DFT results

According to r²SCAN, tetragonal C4 Ca1 Hg1 N4 S4 (space group No. 82) (remark: doubtful: two programs disagree under PBEsol) has a lattice constant c of 4.001 Å. At the PET-OMat-S (machine-learned potential) level, NbNi2Zn3 (space group P4/mmm) shows a bulk modulus of 145 GPa. At the HSE level, cubic Cu2 In1 (space group No. 227) shows a density of states within about 0.2 eV of the Fermi level of 0.178 states/eV per atom. At the r²SCAN+SOC level, tetragonal Cu1 Hf2 Mo1 (space group No. 123) (constrained to the Hf2MoPt lattice) shows a density of states within about 0.2 eV of the Fermi level of 0.877 states/eV per atom and a mean Fermi velocity of 3.886 10⁵ m/s. At the PBEsol+D3 level, monoclinic Ba2 O8 Sn3 (space group No. 12) shows an electron effective mass of 0.36 m_e. According to rMS-RPBEl, Sr2Au3Si (space group Pmm2) has a formation energy of -0.6 eV/atom. According to HSE, Ag2SnPbBr6 (space group Cm) (+1% biaxial strain in the (001) plane) has a theoretical band gap of 3.6 eV. According to LDA, tetragonal Ca1 Cu1 O2 (space group No. 123) ([110] axis strained uniaxially by +0.75%) (remark: without LO-TO splitting) has a highest zone-center phonon of 624 cm-1. In experiments on Ca1 Cu1 O2 (infinite-layer, P4/mmm), the highest zone-centre phonon is 573 cm⁻¹ (film, 300 K, infrared reflectivity). According to BEEF-vdW, TiMoWAl (space group P4mm) has a formation energy of -0.2 eV/atom. According to MACE-MPA-0 (machine-learned potential), rhombohedral Al1 Ga2 Lu1 O6 (space group No. 148) has a volume of 11 Å³/atom. According to GGA-PBEsol, monoclinic Be1 Cd1 Se1 Te3 Zn2 (space group No. 6) (under an applied pressure of 2 GPa) has a theoretical band gap of 0.9 eV. According to MACE-MPA-0 (machine-learned potential), tetragonal Ga1 Ni1 Pt2 (space group No. 123) (shear strain of +6.75% between the [001] and [100] directions) has a lowest optical phonon at the zone centre (negative if imaginary) of 76.34 cm⁻¹. According to HSE, zinc-blende MgSe (space group F-43m) has a theoretical band gap of 3.6 eV. Measurements on it find a band gap of 4.05 eV (zinc blende, 300 K). At the GGA-PBEsol level, monoclinic Ba1 O3 Sn2 (space group No. 15) shows a volume of 20 Å³/atom. According to PET-OMat-S (machine-learned potential), rhombohedral Al1 Ga2 N5 Y2 (space group No. 160) (remark: without LO-TO splitting) has a highest zone-center phonon of 714 cm-1. According to HSE, tetragonal Ga1 La1 N1 Pd1 (space group No. 129) (remark: without LO-TO splitting) has a highest zone-center phonon of 579 cm-1.